Computed values

Q: What does MS-PBEl give for Hf3AuN (Pm-3m, #221)?
A: The theoretical electronic band gap is 0.0 eV.

Q: What does rVV10 give for a free-standing 2D crystal of germanium selenide (R-3m, #166) (number of layers: 1) (remark: doubtful)?
A: The valence band maximum below the vacuum level is 5.7 eV.
As measured, GeSe (orthorhombic (GeS-type, Pnma)) has an ionisation energy of 5.47 eV (photoemission).

Task: estimate the rVV10 result for a free-standing 2D crystal of VCdI4 (C2/m, #12) (2 ML).
Answer: cleavage energy 0.3 J m⁻²

Task: estimate the DFT-HSE06 result for a neutral native zinc interstitial in Zn4SeTe3 (P-43m, #215) (32-atom cell, μ_i = μ_i(pure element)) (remark: doubtful: it includes the strain energy of another functional's geometry).
Answer: formation energy E_f 2.6 eV

Q: What does BEEF-vdW give for the (110) surface plane of Rb2MgCdF6 (Fm-3m, #225) (11.9 Å slab)?
A: The conduction band minimum below the vacuum level is 4.3 eV.

Task: estimate the PBEsol+D3(BJ) result for Na2Li2PbSb2 (R-3m, #166).
Answer: theoretical direct gap E_g,dir 0.861 eV

Task: estimate the DFT-PBEsol result for anti-CdCl2-type diyttrium carbide.
Answer: V/N 22 Å³ per atom
In experiments on it, the volume is 22.71 Å³/atom (diffraction).

Task: estimate the DFT-r2SCAN result for BaAg4 (Fmmm, #69).
Answer: density of states within about 0.4 eV of the Fermi energy 0.305 states/eV per atom

Task: estimate the PET-OMat-S (machine-learned potential) result for the (100) surface plane of GdCo2B2C (I4/mmm, #139) (3.5 Å slab).
Answer: γ_surf 2.1 J m⁻²

Task: estimate the DFT-r2SCAN result for tungsten at the scandium position in ScZrN2 (P4/mmm, #123) (dopant: W, 10%).
Answer: lattice constant a 3.205 Å, unit cell dimension c 4.520 Å, average nearest-neighbor distance at the 6-coordinate dopant site 2.283 Å and lattice volume change on a per-atom basis -0.735 %

Task: estimate the DFT-r2SCAN result for La5Pb3C (P63/mcm, #193).
Answer: lattice constant a 9.571 Å and unit cell dimension c 7.074 Å

Task: estimate the r2SCAN+D3(BJ) result for a neutral missing molybdenum atom (site 2 of 2) in ZrMoN2 (R-3, #148) (48-atom cell, μ_i = μ_i(pure element)) (remark: doubtful: a reported test of magnetic order or of stability may not show what is said of it).
Answer: formation energy E_f 1.3 eV

Task: estimate the DFT-PBEsol result for Ni substituting for Fe in monoclinic FeAsO4 (P21/c) (1 in 8) (remark: not the ground state).
Answer: theoretical electronic gap between occupied and empty levels 0.153 eV

Q: What does r2SCAN+SOC give for the (110) surface of Sc4Te4Se (C2/m) (7.5 Å film)?
A: The theoretical electronic band gap is 0.0 eV.

Q: What does r2SCAN+rVV10 give for the (110) surface plane of Rh4CoAl5 (P4/mmm, #123) (8.3 Å slab)?
A: The density of states within about 0.2 eV of the Fermi energy is 0.381 states/eV per atom, the degree of spin polarisation around E_F is -21.45 % and the highest spin magnetic moment among all atomic sites is 1.142 μB.

Task: estimate the DFT-PBEsol result for the (100) surface plane of magnesium selenate (I-4, #82) (10.8 Å slab).
Answer: γ_surf 0.4 J m⁻²

Q: What does DFT-PBEsol give for Ru4Ga (I4/m, #87)?
A: The V/N is 14 Å³ per atom.

Q: What does HSE06+BSE give for a free-standing 2D crystal of Hf2SnS6 (P-31m, #162) (number of layers: 1)?
A: The binding energy E_b of the lowest-energy direct exciton is 0.803 eV and the E_opt (first bright exciton) is 1.719 eV.

Task: estimate the rVV10 result for phosphorus at the selenium position (site 3 of 4) in Hf3TiSe8 (P-3m1, #164) (site fraction 1/24).
Answer: density of states within about 0.4 eV of the Fermi energy 0.159 states/eV per atom

Q: What does DFT-HSE06 give for the (0001) surface plane of Rh3Pt (P63/mmc, #194) (6.6 Å slab)?
A: The work function φ is 5.3 eV.

Q: What does r2SCAN+D3(BJ) give for bromine at the tellurium position (6-fold site) in arsenic telluride (P-1, #2) (site fraction 1/21)?
A: The substitution energy E_sub is -0.6 eV.

Q: What does DFT-r2SCAN give for TaMo3 (Fm-3m)?
A: The V/N is 16 Å³ per atom.

Q: What does DFT-r2SCAN give for NbW2Ge2Si4 (I4mm, #107)?
A: The heat of formation is -0.2 eV per atom.

Q: What does DD-RSH-CAM give for beryllium at the magnesium position in wurtzite magnesium telluride (dopant: Be, 6.25%) (remark: doubtful: differences from other cells or methods may come from unequal k-meshes, smearings or other settings)?
A: The theoretical largest E_g near the Fermi energy is 3.647 eV and the theoretical electronic gap between occupied and empty levels is 3.647 eV.
Experimentally, undoped MgTe (β, wurtzite, P63mc) has a band gap of 3.49 eV (direct).

Q: What does DFT (LDA) give for the (001) surface of Ta2Nb2Ru (I4/mmm) (16.3 Å film)?
A: The density of states within about 0.2 eV of the Fermi energy is 1.308 states/eV per atom.

Q: What does DFT-PBEsol give for AuCrTe2 (R-3m, #166)?
A: The elastic modulus C12 is 24.18 GPa, the elastic modulus C13 is 48.44 GPa, the elastic modulus C33 is 217.9 GPa, the elastic modulus C44 is 6.48 GPa, the highest spin magnetic moment among all atomic sites is 2.988 μB and the Poisson's ratio (Voigt–Reuss–Hill average) is 0.367.

Task: estimate the LDA+SOC result for the (001) surface plane of lacunar spinel V4GeSe8 (5.0 Å slab).
Answer: density of states within about 0.2 eV of the Fermi energy 0.775 states/eV per atom, highest spin magnetic moment among all atomic sites 0.629 μB and maximum absolute local orbital moment 0.009 μB

Q: What does HSEsol give for cadmium sulfide (R3m, #160)?
A: The theoretical electronic band gap is 2.0 eV.
Experimentally, CdS (P63mc) has a band gap of 2.4 eV (295 K).

Task: estimate the DFT-r2SCAN result for Na2PdNiO4 (P2/m, #10).
Answer: density of states within about 0.4 eV of the Fermi energy 0.185 states/eV per atom, degree of spin polarisation around E_F 21.62 % and highest spin magnetic moment among all atomic sites 1.656 μB

Q: What does WC give for TiMnTe8 (P422)?
A: The net magnetic moment μ is 0.2 μB/atom.

Task: estimate the PET-OMAD-S (machine-learned potential) result for Sr4SeTe3 (Cmmm).
Answer: VRH shear modulus G 22.31 GPa, Young's modulus (Voigt–Reuss–Hill average) 56.03 GPa, largest normal-mode wavenumber at the simulation cell's Brillouin-zone center 157.4 cm⁻¹, Poisson's ratio (Voigt–Reuss–Hill average) 0.256, longitudinal acoustic velocity (polycrystalline average) 3.722 km s⁻¹ and polycrystalline transverse sound velocity 2.133 km s⁻¹

Q: What does DFT-r2SCAN give for the (10-10) surface of Co5Pd (P-3m1) (13.1 Å film)?
A: The theoretical electronic band gap is 0.0 eV.